Calculated properties

Compound; Symmetry; Case; Functional; Remark; Result; lab value
MoTe2; -; 2D sheet; HSE; -; theoretical band gap 1.68 eV; -
MoAl2; Fm-3m; -; EAM (force field); -; volume 21.2 Å³/atom; -
Ge2SbAlTe5; P3m1; -1% equibiaxial strain in (0001); rev-vdW-DF2; -; strain normal to the (0001) plane 0.981 %; -
Cd2HgZnTe4; P3m1; P3m1 chemical order, 20% hetero-pairs; r²SCAN; -; volume 33.7 Å³/atom; -
NbVW2; P2/m; P2/m chemical order, 75% hetero-pairs; GGA-PBE; -; "density of states within about 0.4 eV of the Fermi level 0.791 states/eV per atom; energy relative to the P2/m order with 50% unlike pairs -3.320 meV/atom"; -
FeZnTe2; P-4m2; +1.2% biaxial strain in the (001) plane; rev-vdW-DF2; -; strain normal to the (001) plane -1.056 %; -
CuPt-ordered In2AsSb; R3m; -; r²SCAN; -; "elastic constant C44 21.80 GPa; Poisson's ratio (Hill average) 0.284; Vickers hardness (empirical estimate) 3.714 GPa; longitudinal speed of sound in a polycrystal 3.833 km/s; transverse speed of sound in a polycrystal 2.104 km/s; elastic Debye temperature 220.3 K"; -
InGa2As2Sb; Imm2; -2% equibiaxial strain in (001); r²SCAN; -; theoretical band gap 0.00 eV; -
ScBi2FeO6; R3; -2% equibiaxial strain in (0001); PBEsol+U; -; "hole mass (harmonic mean over directions) 1.440 m_e; largest spin moment on one atom 4.185 μB; energy relative to the unstrained cell 10.51 meV/atom; mean in-plane stress, positive in tension -6.491 GPa"; -
α-LiAlO2; R-3m; +0.5% equibiaxial strain in (0001); WC; -; "energy relative to the unstrained cell 0.611 meV/atom; mean in-plane stress, positive in tension 2.345 GPa"; -
PbSbS2Br; C2/m; -; GGA-PBEsol; -; "lattice constant a 13.70 Å; lattice constant b 3.979 Å; lattice constant c 10.12 Å; density 5.696 g/cm³; mean distance to the nearest neighbour 2.717 Å; β of the conventional cell 90.94 °"; -
SnMoS4; P3m1; -; PET-OMat-S (machine-learned potential); doubtful: it includes the strain energy of another functional's geometry; energy of formation -0.38 eV/atom; -
Cd4HgSe5; I-4m2; -; r²SCAN; -; "density 5.971 g/cm³; mean distance to the nearest neighbour 2.660 Å; lattice constant a 4.353 Å; lattice constant c 30.68 Å; mean distance from the Hg site to its 4 nearest neighbours 2.678 Å"; -
TaSbO5; I4mm; -; revTPSS; doubtful; hole mass (harmonic mean over directions) 1.421 m_e; -
Ga4SeS3; P3m1; -0.75% biaxial strain in the (0001) plane; PBE+D3; -; theoretical band gap 1.43 eV; -
GeSb2Te4; R-3m; +1% equibiaxial strain in (0001); GGA-PBEsol; -; "lattice constant a 4.289 Å; lattice constant c 38.36 Å; density 6.739 g/cm³; mean distance to the nearest neighbour 2.991 Å; shortest distance from Te to its first shell of neighbours 2.943 Å; longest distance from Te to its first shell of neighbours 3.247 Å"; "unstrained GeSb2Te4 (21-layer polytype, R-3m): a = 4.252, c = 41.13 Å (powder, X-ray diffraction); unstrained GeSb2Te4 (stable, layered, R-3m): density 6.467 g/cm³ (calculated from lattice parameters)"
ScGe2SbS5; P3m1; -; GGA-PBE; -; hole mass (harmonic mean over directions) 1.249 m_e; -
CdZnS2; P-4m2; [110] axis strained uniaxially by +2%; DFT-LDA; -; static permittivity 9.4; -
MgZnO2; Cm; Cm order with 56% unlike pairs; MACE-MPA-0 (machine-learned potential); -; energy of formation -2.17 eV/atom; -
Ti; Fm-3m; -3% biaxial strain in the (110) plane; GGA-PBEsol; -; volume 16.1 Å³/atom; unstrained Ti (P63/mmc): volume 17.66 Å³/atom (diffraction)
alpha-Ge; -; -; CHGNet 0.3.0 (machine-learned potential); -; "shear modulus (Hill average) 4.32 GPa; Young's modulus (Hill average) 12.61 GPa; energy relative to the P63/mmc structure 0.39 meV/atom; Poisson's ratio (Hill average) 0.461; Vickers hardness (empirical estimate) 0.652 GPa; longitudinal speed of sound in a polycrystal 3.429 km/s"; shear modulus 54.5 GPa (isotropic aggregate from single-crystal data), Young's modulus 131.6 GPa (isotropic aggregate from single-crystal elastic data), Poisson's ratio 0.207 (isotropic average of measured elastic constants), Knoop hardness 800 kgf/mm² (diamond, 298 K), longitudinal speed of sound 5400 m/s
wurtzite InN; P63mc; -; PET-MAD-S 1.6+D3(BJ) (machine-learned potential); without LO-TO splitting; top optical phonon 578 cm-1; InN (F-43m): highest zone-centre phonon 457 cm⁻¹ (film, Raman scattering)
HfZrS4; P-4m2; -; GGA-PBEsol; -; volume 19.9 Å³/atom; -
CdNiSi2O6; C2/c; -; WC; -; largest spin moment on one atom 1.604 μB; -